Calculated properties

Compound & Symmetry & Case & Method & Result & expt. \\
\hline
trigonal Al$_3$Se$_2$S & P3m1 & with the lattice vectors of Ga$_3$Se$_2$S & DFT (LDA) & calculated smallest direct gap 1.766 eV & - \\
monoclinic Al$_8$P$_5$As$_3$ & Pm & - & HISS & calculated smallest direct gap 2.428 eV & - \\
orthorhombic SrTaNO$_2$ & Pmc2$_1$ & - & LC-ωPBE & calculated smallest direct gap 7.354 eV; median energy of the optical transitions 13.92 eV & SrTaNO2 (tetragonal perovskite, I4/mcm): band gap = 2.1 eV (powder, diffuse reflectance) \\
triclinic CuTiO$_3$ & P$\bar{1}$ & - & DFT-r2SCAN & calculated smallest direct gap 1.350 eV & - \\
cubic Cs$_2$NaSbBr$_6$ & Fm$\bar{3}$m & - & DFT-HSE06 & calculated smallest direct gap 3.421 eV; hole mass (harmonic mean over directions) 1.666 m_e & - \\
ZnGa3AsTe4 & P1 & on the lattice of ZnIn3AsTe4 & mBJ & calculated smallest direct gap 1.153 eV & - \\
Ca2Pb4Se3S3 & P2/m & - & HLE17 & calculated smallest direct gap 1.808 eV & - \\
monoclinic CH$_7$N$_7$O$_4$ & Pc & +1.5% (001) biaxial strain & HSE06+D3 & calculated smallest direct gap 4.008 eV; energy relative to the unstrained cell -0.052 meV/atom; mean in-plane stress, positive in tension 0.172 GPa & - \\
rhombohedral La$_2$PbI$_2$ & R$\bar{3}$m & +0.5% (001) biaxial strain & PBEsol+D3(BJ) & calculated smallest direct gap 0.415 eV & - \\
Sn2HfGeO6 & R3 & on the lattice of Sn2HfSiO6 & HSE12 & calculated smallest direct gap 4.005 eV & - \\
calomel (HgCl) & - & - & GW (G0W0@HSE06) & calculated smallest direct gap 5.168 eV & - \\
monoclinic ZrPt$_2$Se$_6$ & C2/m & - & mTASK & calculated smallest direct gap 1.370 eV & - \\
rhombohedral Bi$_2$S$_3$ & R$\bar{3}$c & - & DFT (LDA) & calculated smallest direct gap 1.278 eV & Bi2S3 (Pnma): smallest direct gap = 1.7 eV (electrodeposited film) \\
rhombohedral InGa$_3$Sb$_3$As & R3m & under uniaxial strain of -3% in the [11$\bar{2}$0] direction, other dimensions fixed & DFT-HSE06 & calculated smallest direct gap 0.575 eV & - \\
SnSi3O6 & R3 & - & DFT-HSE06 & calculated smallest direct gap 2.990 eV; hole mass (harmonic mean over directions) 0.490 m_e & - \\
rhombohedral ScCuSO & R3m & - & DFT-HSE06 & calculated smallest direct gap 2.712 eV & - \\